First-principles data

tetragonal Ba₂TiSnO₆ (P4/mmm) by WC → computed direct gap Eg,dir 2.096 eV
hexagonal Ti₂Sn (P6₃/mmc), uniaxially strained by +1.5% along [112̄0] by r²SCAN → volume per atom 18.3 Å³ per atom; vs observed: unstrained Ti2Sn (P63/mmc): volume = 17.81 Å³/atom (diffraction)
trigonal ordered Cs₁.₅Rb₀.₅KSb (P3m1) by HSEsol → computed direct gap Eg,dir 0.797 eV
tetragonal SrLa₂Se₂F₄ (I4/mmm), in the SrLa₂S₂F₄ lattice by GGA-PBEsol → computed direct gap Eg,dir 1.168 eV
trigonal HgCd₅S₄Te₂ (P3m1) by AM05 → volume per atom 28.5 Å³ per atom
monoclinic NbNO₂F₆ (C2/m), at 1 GPa by HSE06+BSE → Eb^exc of the direct-exciton ground state 3.053 eV, lowest bright exciton energy 4.309 eV, real part of the complex refractive index at 589 nm with excitonic effects 1.664
hexagonal TaW₄MoN₆ (P6̄m2) by r²SCAN → E_form -0.40 eV/atom
tetragonal FrLiHgSe₂ (I4̄m2) by PET-MAD-S 1.6 (machine-learned potential) → GH 14.74 GPa, modulus of elasticity (Hill average) 36.88 GPa, elastic stiffness coefficient c11 49.02 GPa, elastic stiffness coefficient c12 8.77 GPa, elastic stiffness coefficient c13 15.07 GPa, elastic stiffness coefficient c33 46.85 GPa
cubic TiBi (Pm3̄m) by MACE-MPA-0 (machine-learned potential) → E_form 0.02 eV/atom
orthorhombic In₅NSb₄ (Cmmm) by r²SCAN → density 6.802 g/cm³, mean nearest-neighbour distance 2.858 Å, lattice parameter along the a axis 6.070 Å, lattice parameter b 26.77 Å, unit-cell edge length c 3.230 Å, mean distance between the nitrogen site and the 4 closest atoms 2.235 Å
2H delafossite silver aluminate, applied [112̄0]–[11̄00] shear of +3.6% by GGA-PBEsol → E_strained − E_unstrained 4.777 meV atom⁻¹, shear component of the stress tensor 3.848 GPa
cubic Cs₂NpCl₆ (Fm3̄m) by GGA-PBEsol → E_form -1.89 eV/atom; vs observed: Cs2NpCl6 (P-3m1): formation enthalpy = -1960 kJ/mol (298 K, solution calorimetry in hydrochloric acid)
tetragonal copper selenophosphate (I4̄2m) by LDA → volume per atom 19.5 Å³ per atom; vs observed: Cu3PSe4 (Pmn21): volume = 20.39 Å³/atom (diffraction)
monoclinic NbCo₃NiAg (Cm), Cm site ordering, fraction of unlike pairs = 42% by HSE (remark: doubtful) → net spin moment 0.88 Bohr magnetons per atom
tetragonal Sc₂Rh₄CdAl (P4/mmm) by GGA-PBEsol → elastic stiffness coefficient c33 255.0 GPa, elastic stiffness coefficient c44 87.17 GPa, Poisson's ratio νH in the Hill approximation 0.303, polycrystalline longitudinal sound velocity 5.595 km/s, S-wave velocity of the polycrystalline material 2.976 km/s, ΘD (elastic) 399.2 K
hexagonal V₅Ge₃ (P6₃/mcm), (0001) biaxial strain, ε = +1.5% by GGA-PBEsol → density of states within about 0.4 eV of the Fermi energy 1.011 states/eV per atom, spin polarization ratio near the Fermi energy 1.75 %, maximum atom-resolved spin moment 0.234 μB, E_strained − E_unstrained 8.222 meV atom⁻¹, mean biaxial stress (tension positive) 6.166 GPa
NiAs-type niobium monosulfide (P6₃/mmc) by LDA → volume per atom 15.0 Å³ per atom; vs observed: volume = 15.42 Å³/atom (diffraction)
Pt2AgCu4 (R3m) by BEEF-vdW (remark: doubtful: it includes the strain energy of another functional's geometry) → E_form -0.03 eV/atom
rhombohedral Co₂PtAl₄ (R3̄m) by GGA-PBEsol → elastic stiffness coefficient c33 278.3 GPa, elastic stiffness coefficient c44 90.85 GPa, Poisson's ratio νH in the Hill approximation 0.253, polycrystalline longitudinal sound velocity 6.248 km/s, S-wave velocity of the polycrystalline material 3.592 km/s, ΘD (elastic) 500.4 K
tetragonal NaBaCdSb (P4₂/mmc) by r²SCAN → relative energy E_rel (reference: F4̄3m ordering) 106.4 meV atom⁻¹
tetragonal Fe₃GaAl₂ (P4/mmm) by LDA (remark: without LO-TO splitting) → maximum zone-center phonon frequency (no LO-TO splitting) 352 1/cm
trigonal Ba₃ZnTaNbO₉ (P3m1) by GW (G0W0 from r2SCAN) → computed direct gap Eg,dir 5.024 eV
monoclinic Bi₂SbS₂ (C2/m), (001) biaxial strain, ε = +3% by HSE → lattice parameter along the a axis 11.98 Å, lattice parameter b 4.302 Å, unit-cell edge length c 12.73 Å, density 6.745 g/cm³, mean nearest-neighbour distance 2.617 Å, shortest Sb–neighbor distance in the first coordination shell 2.823 Å
trigonal Hf₂Sn₃S₂Se₈ (P3m1), (0001) biaxial strain, ε = +3% by HSE06+D3 → volume per atom 26.7 Å³ per atom